First-principles data

AuBiPF (P3m1) by PBE+D3(BJ) => density of states within about 0.2 eV of the Fermi level 0.511 states/eV per atom, mean Fermi velocity 5.294 10⁵ m/s
CdCrSe2 (cadmium chromium selenide) (R3m) by r²SCAN => density of states within about 0.2 eV of the Fermi level 0.497 states/eV per atom, mean Fermi velocity 3.155 10⁵ m/s, spin polarisation near the Fermi level 100 %, largest spin moment on one atom 3.735 μB
NbVN2 (niobium vanadium nitride) (Pmm2), +1.6% biaxial strain in the (001) plane, other dimensions held by AM05 => density of states within about 0.2 eV of the Fermi level 0.133 states/eV per atom
AgZn3 intermetallic (P-6m2), +3.6% biaxial strain in the (0001) plane by r²SCAN (remark: doubtful) => density of states within about 0.2 eV of the Fermi level 0.237 states/eV per atom, mean Fermi velocity 10.96 10⁵ m/s, energy relative to the unstrained cell 19.23 meV/atom
lutetium (P6_3/mmc) by GGA-PBEsol => density of states within about 0.2 eV of the Fermi level 1.633 states/eV per atom, mean Fermi velocity 3.056 10⁵ m/s
PbSi4C4Sn (P3m1) by r²SCAN => density of states within about 0.2 eV of the Fermi level 0.157 states/eV per atom
ZrTaN2 (P-6m2), -2.25% uniaxial strain along [11-20], other dimensions held by GGA-PBE => density of states within about 0.2 eV of the Fermi level 0.344 states/eV per atom, mean Fermi velocity 4.553 10⁵ m/s, energy relative to the unstrained cell 9.813 meV/atom, uniaxial stress, positive in tension -12.76 GPa
Ru3CN2 (Amm2) by LAK => density of states within about 0.2 eV of the Fermi level 0.571 states/eV per atom
L12 FeNi3 (Pm-3m) by GGA-PBEsol => density of states within about 0.2 eV of the Fermi level 0.710 states/eV per atom, mean Fermi velocity 3.388 10⁵ m/s, spin polarisation near the Fermi level -58.72 %, largest spin moment on one atom 2.863 μB; vs measured: ordered moment = 2.99 μB (Cu3Au type, for Fe, ordered state)
Ta3Se4S2, 2D form by LDA => density of states within about 0.2 eV of the Fermi level 0.519 states/eV per atom
cubic perovskite SRO by r²SCAN => density of states within about 0.2 eV of the Fermi level 0.227 states/eV per atom, spin polarisation near the Fermi level -64.41 %, largest spin moment on one atom 1.451 μB; vs measured: SrRuO3 (Pnma): ordered moment = 1.4 μB (for Ru, neutron powder diffraction)
AuCuO4 (gold copper oxide) (Amm2), at 1 GPa by PBE+D3(BJ) => density of states within about 0.2 eV of the Fermi level 0.624 states/eV per atom
ScTaP2 (P-3m1), +1% biaxial strain in the (0001) plane by GGA-PBE => density of states within about 0.2 eV of the Fermi level 0.327 states/eV per atom
HfTaSn2S8 (hafnium tantalum tin sulfide), 2D form, +1.5% biaxial strain in its plane by LDA => density of states within about 0.2 eV of the Fermi level 0.146 states/eV per atom, energy relative to the unstrained cell 4.772 meV/atom, mean in-plane stress, positive in tension 1.297 N/m
LaIr5 intermetallic (P6/mmm), on the lattice of LaCu5 by LDA => density of states within about 0.2 eV of the Fermi level 1.093 states/eV per atom
Ba2CoMoO6 (barium cobalt molybdenum oxide) (Fm-3m), at 5 GPa by SCAN => density of states within about 0.2 eV of the Fermi level 0.424 states/eV per atom, spin polarisation near the Fermi level -99.99 %, largest spin moment on one atom 2.661 μB; vs measured: Ba2CoMoO6 (Fm-3m) at ambient pressure: ordered moment = 2 μB (for Co, 4 K, neutron diffraction)